Q: What does PBE give for VWO$_5$ (I4mm) (under an applied pressure of 7.5 GPa)?
A: The computed band gap is 0.00 eV.

Q: What does PET-MAD-S 1.6 (machine-learned potential) give for β-tin(IV) nitride ((0001) biaxial strain, ε = +2%)?
A: The lowest optical phonon at the zone centre (negative if imaginary) is 59.45 cm⁻¹.

Q: What does PBEsol give for cubic perovskite lanthanum aluminum oxide (-2% strain applied along the [110] axis) (remark: doubtful)?
A: The hole mass (harmonic mean over directions) is 0.885 m_e.

Experiment gives unstrained Al2SiO5 (P-1) a volume of 9.13 Å³/atom (diffraction).
Task: estimate the SevenNet-0+D3(BJ) (machine-learned potential) result for kyanite (Al2SiO5) (P-1) (-3% uniaxial strain along [001]).
Answer: volume 9.1 Å³ per atom

Task: estimate the SevenNet-l3i5 (machine-learned potential) result for Y$_4$AlN$_5$ (R-3m) (remark: without LO-TO splitting).
Answer: highest zone-center phonon frequency 609 cm⁻¹

Task: estimate the r²SCAN result for InAlSb$_2$ (Amm2).
Answer: density of states within about 0.2 eV of the Fermi level 0.419 states/eV per atom and mean Fermi velocity 7.503 10⁵ m/s

Task: estimate the GW (G0W0@PBEsol) result for SrCa2F6 (I4/mmm) (+3% uniaxial strain along [100]).
Answer: computed smallest direct gap 10.47 eV

Task: estimate the PBEsol result for InGaAl2Sb4 (P3m1) (ordered P3m1 structure with 30% unlike-atom pairs).
Answer: energy relative to the P3m1 order with 20% unlike pairs -0.475 meV/atom

Task: estimate the PBEsol result for Te$_2$PbO$_6$ (P2$_1$/c).
Answer: density 6.394 g/cm³, lattice constant a 5.840 Å, β of the conventional cell 119.1 ° and mean distance from the Pb site to its 6 nearest neighbours 2.189 Å

Q: What does PBEsol give for a sheet of GeSe (+2% biaxial strain in its plane) (remark: without LO-TO splitting)?
A: The highest zone-center phonon frequency is 243 cm⁻¹.

Task: estimate the PET-MAD-S 1.6 (machine-learned potential) result for CdZnSe2 (P3m1) (at 4 GPa).
Answer: volume 24.1 Å³ per atom

Task: estimate the AM05 result for Rh$_3$PtNi$_2$Al$_6$ (P4mm).
Answer: formation energy -0.91 eV per atom

Measurements on LaAs (Fm-3m) find a volume of 29.09 Å³/atom (diffraction).
Q: What does PBE give for LaAs (lanthanum monoarsenide) (P6$_3$/mmc) (starting prototype: NiAs)?
A: The volume is 30.7 Å³ per atom.

Q: What does PBE+D3(BJ) give for PbSiN$_2$ (P3m1) ((0001) biaxial strain, ε = +0.5%)?
A: The lattice constant a is 3.134 Å, the lattice constant c is 7.115 Å, the density is 7.224 g/cm³, the mean distance to the nearest neighbour is 1.889 Å, the shortest distance from Pb to its first shell of neighbours is 2.247 Å and the longest distance from Pb to its first shell of neighbours is 2.247 Å.

Task: estimate the PBEsol result for In$_2$GaAlO$_6$ (R3) ((11-20) biaxial strain, ε = +2%).
Answer: lattice constant c 14.33 Å, density 6.306 g/cm³, mean distance to the nearest neighbour 1.969 Å, shortest distance from O to its first shell of neighbours 1.894 Å, longest distance from O to its first shell of neighbours 2.336 Å and strain normal to the (11-20) plane -1.678 %

Q: What does PBE give for MgHg$_2$S$_2$Se (P3m1)?
A: The volume is 26.8 Å³ per atom.